First-principles data

hcp Mg by DFT (r2SCAN) -> average DOS within approximately ±0.2 eV of the Fermi level 0.337 states/eV per atom, mean carrier speed at the Fermi energy 10.10 10⁵ m/s, intraband plasma frequency ωp (isotropic average) 7.347 eV, intraband plasma energy for polarisation parallel to the basal plane 7.150 eV, intraband plasma frequency ωp (E ∥ c) 7.725 eV, (ρλ)_avg over directions 10.63 10⁻¹⁶ Ω m²
AuCu3-type YIn3 [Pm-3m], +1% biaxial strain in the (001) plane by PBE+SOC -> average DOS within approximately ±0.2 eV of the Fermi level 0.451 states/eV per atom, mean carrier speed at the Fermi energy 6.989 10⁵ m/s
ScSe [#225], on the lattice of LaSe by DFT (r2SCAN) -> average DOS within approximately ±0.2 eV of the Fermi level 1.094 states/eV per atom, mean carrier speed at the Fermi energy 4.037 10⁵ m/s, intraband plasma frequency ωp (isotropic average) 4.244 eV, (ρλ)_avg over directions 11.92 10⁻¹⁶ Ω m²
D022 TiAl3 [#139], +1.5% biaxial strain in the (001) plane, other dimensions held by DFT (PBE) -> average DOS within approximately ±0.2 eV of the Fermi level 0.466 states/eV per atom, mean carrier speed at the Fermi energy 4.383 10⁵ m/s, strain-induced change in total energy 6.250 meV per atom, average in-plane stress (tensile positive) 3.865 GPa
W2IrAg [Pmm2] by RPBE -> average DOS within approximately ±0.2 eV of the Fermi level 0.652 states/eV per atom, mean carrier speed at the Fermi energy 3.941 10⁵ m/s
body-centered cubic Mo, +3% shear strain between [110] and [001] by DFT (r2SCAN) -> average DOS within approximately ±0.2 eV of the Fermi level 0.561 states/eV per atom, mean carrier speed at the Fermi energy 8.436 10⁵ m/s, intraband plasma frequency ωp (isotropic average) 8.728 eV, (ρλ)_avg over directions 6.156 10⁻¹⁶ Ω m², strain-induced change in total energy 4.852 meV per atom, shear stress component 3.114 GPa [lab value: Mo (Im-3m): product of resistivity and mean free path = 6.2 10⁻¹⁶ Ω m² (film, 295 K, by Fuchs' model, Fuchs-Sondheimer fit of resistivity against thickness); unstrained Mo (Im-3m): plasma energy = 7.46 eV (by Drude fit to optical constants)]
HfZrV2N4 [#65] by DFT (PBEsol) (remark: not the ground state) -> average DOS within approximately ±0.2 eV of the Fermi level 0.727 states/eV per atom, DOS spin polarization near EF 36.00 %, maximum spin magnetic moment on a single atom 0.709 μ_B
NiCuSn [#107], on the lattice of NiCuAl by DFT (PBE) -> average DOS within approximately ±0.2 eV of the Fermi level 0.328 states/eV per atom, mean carrier speed at the Fermi energy 7.081 10⁵ m/s